First-principles data

Formula & Symmetry & Case & Theory & Remark & Result & measured \\
\hline
Sc2Au3In2 & R-3m & on the lattice of Sc2Rh3In2 & hybrid DFT (HSE06) & - & calculated energy gap 0.0 eV & - \\
orthorhombic ClI & #63 & - & optB86b-vdW & doubtful: it relaxed to a cell whose proportions differ from the given one's by over 8% & wavenumber of the lowest-lying optical phonon at the Brillouin zone centre (negative if imaginary) 52.58 cm^-1 & - \\
monoclinic Al2Ga3N4P & #8 & -2% (010) biaxial strain & hybrid DFT (HSE06) & - & calculated energy gap 1.7 eV & - \\
cubic CuNi4Sc & #216 & 4 GPa & r2SCAN+rVV10 & - & calculated energy gap 0.0 eV & - \\
orthorhombic AlCu4 & #65 & - & GAM & - & D(E) averaged from about 0.2 eV below to about 0.2 eV above EF 0.313 states/eV per atom & - \\
tetragonal HIRb2 & #123 & - & DFT-PBEsol & doubtful: the cell and its end members may not have kept one structure & mixing energy relative to RbI and RbH in the Fm-3m structure 109.4 meV/atom & - \\
monoclinic HfO7Si2V & #5 & - & DFT-PBEsol & - & G_Hill 67.82 GPa; E_VRH 178.4 GPa; maximum local spin moment 2.284 μB; νH 0.315; isotropic aggregate VP 6.936 km s⁻¹; S-wave velocity of the polycrystalline material 3.605 km s⁻¹ & - \\
rhombohedral BrRbSe3 & #160 & - & DFT (r2SCAN) & - & mass per unit volume 3.650 g cm⁻³; average nearest-neighbor distance 2.736 Å; lattice constant a 7.790 Å; lattice constant c 10.45 Å; avg. 1NN shell distance (Se site) 2.409 Å & - \\
orthorhombic Mo2N4TaW & #25 & - & DFT-PBEsol & - & formation energy -0.7 eV atom⁻¹ & - \\
tetragonal PtRuSc2 & #123 & +1% (100) biaxial strain & DFT (r2SCAN) & doubtful & D(E) averaged from about 0.2 eV below to about 0.2 eV above EF 0.223 states/eV per atom; average band velocity magnitude at EF 5.585 10⁵ m/s & - \\
rhombohedral BeMgTe4Zn2 & #160 & (10-10) in-plane biaxial strain of -2.4%, no out-of-plane cell relaxation & optB88-vdW & - & calculated minimum direct energy gap 1.692 eV & - \\
tetragonal PdTi & #129 & - & hybrid DFT (HSE06) & - & D(E) averaged from about 0.2 eV below to about 0.2 eV above EF 0.550 states/eV per atom & - \\
monoclinic ordered Sc0.25In0.25Al0.5N & #10 & - & TM & doubtful & CBM effective mass 0.56 m_0 & - \\
monoclinic HgI3Li & #12 & - & DFT-PBEsol & - & compression modulus 16 GPa & - \\
trigonal MgPbS3Sn & #156 & - & MACE-MPA-0 (machine-learned potential) & - & wavenumber of the lowest-lying optical phonon at the Brillouin zone centre (negative if imaginary) 44.70 cm^-1 & - \\
antiperovskite Ca3OSn & - & [111] axis strained uniaxially by -1.5% & r2SCAN0 & - & calculated minimum direct energy gap 1.242 eV; E(ε) − E(0) 2.431 meV/atom; axial stress under uniaxial loading (tensile positive) -2.119 GPa & - \\
orthorhombic LaNNi2P & #63 & - & DFT-PBEsol & - & cell volume per atom 13 Å³ per atom & - \\
Ba3SrO8 & Imm2 & - & DFT-PBEsol & doubtful & lattice constant c 7.927 Å & - \\
rhombohedral CsF3Sn & #161 & - & r2SCAN+SOC & - & cell volume per atom 23 Å³ per atom & CsF3Sn (P21/c): volume 22.72 Å³/atom (296 K, diffraction) \\
tetragonal Al2La4O & #139 & - & SevenNet-0 (machine-learned potential) & - & compression modulus 57 GPa & - \\
Li2H4O2BrI & Pmm2 & -0.5% uniaxial strain along [001] & r2SCAN+D3(BJ) & without LO-TO splitting & highest-frequency Γ mode without LO–TO splitting 3573 cm^-1 & - \\
AlB2-type CrB2 & P6/mmm & +2.25% biaxial strain in the (11-20) plane & DFT (LDA) & - & D(E) averaged from about 0.2 eV below to about 0.2 eV above EF 0.816 states/eV per atom; average band velocity magnitude at EF 2.743 10⁵ m/s; spin polarization near the Fermi level 42.52 %; maximum local spin moment 1.046 μB & unstrained CrB2 (hexagonal C32 (AlB2-type), P6/mmm): ordered moment 0.5 μB (single crystal, for Cr, neutron scattering) \\
ScAlSi & Cmcm & - & DFT-PBEsol & - & compression modulus 103 GPa & - \\
trigonal AsK3O9Ta2 & #164 & - & DFT (r2SCAN) & - & formation energy -2.4 eV atom⁻¹ & - \\